{"formula": "CaIrO3", "sg": "Cmcm", "xc": "r2SCAN", "calculated band gap [eV]": 0.0, "lab value": "band gap = 0.34 eV (post-perovskite, resistivity)"}
{"formula": "AuGa", "sg": "Pnma", "xc": "revTPSS", "net moment [μB/atom]": 0.0}
{"formula": "Gd3Ni6Ga2", "sg": "Im-3m", "case": "(211) surface", "xc": "r2SCAN", "surface energy [J/m2]": 1.6}
{"formula": "double perovskite Ba2MgMoO6(100) surface", "xc": "r2SCAN", "surface energy [J/m2]": 1.2}
{"formula": "Ag4Bi2O5", "sg": "Pnna", "xc": "DD-r2SCANH with spin-orbit coupling", "excess of the least direct gap over the band gap by DD-r2SCANH [eV]": 0.03}
{"formula": "GaAl7N8", "sg": "Cm", "xc": "r2SCAN", "net moment [μB/atom]": 0.0}
{"formula": "NaAlO2", "sg": "Pna21", "xc": "evGW0", "calculated band gap [eV]": 7.8}
{"formula": "Ca2As(100) surface", "sg": "I4/mmm", "xc": "r2SCAN", "surface energy [J/m2]": 0.7}
{"formula": "Ti4NbCo5", "sg": "P4/mmm", "xc": "PBEsol", "shear modulus [GPa]": 69, "Young's modulus [GPa]": 185}
{"formula": "Ag3SbO4", "sg": "P4122", "xc": "r2SCAN+rVV10", "net moment [μB/atom]": 0.0}
{"formula": "Fe4Ti2O9", "sg": "Cc", "xc": "r2SCAN+U", "largest atomic moment [μB]": 3.91, "magnetisation [T]": 0.00, "lead of parallel spins over the best other order [meV per magnetic atom]": -71}
{"formula": "hübnerite (MnWO4)", "xc": "r2SCAN+U", "volume [Å³/atom]": 12, "lab value": "volume = 11.58 Å³/atom (diffraction)"}